DFT results

GdAu6Si2 in I4/mmm / DFT-PBE / volume: 18.6 Å³/atom
Cs₂PbF₆ in No. 225 / r²SCAN+rVV10 / volume: 20.8 Å³/atom
PdPtBe₂ in No. 139 / DFT-PBEsol / volume: 11.1 Å³/atom
KCaP3O9 in P-6c2 / r²SCAN0 / volume: 14.8 Å³/atom; vs experiment: volume = 14.88 Å³/atom (293 K, diffraction)